Au5Sn (R3): calculated and measured properties

Lattice constant c. Experiment gives 14.333 Å (trigonal, literature experimental structure). Calculations give 14.38 Å with r2SCAN meta-GGA.

Lattice constant a. In the lab it is 5.092 Å (trigonal, literature experimental structure). Calculations give 10.31 Å with r2SCAN meta-GGA.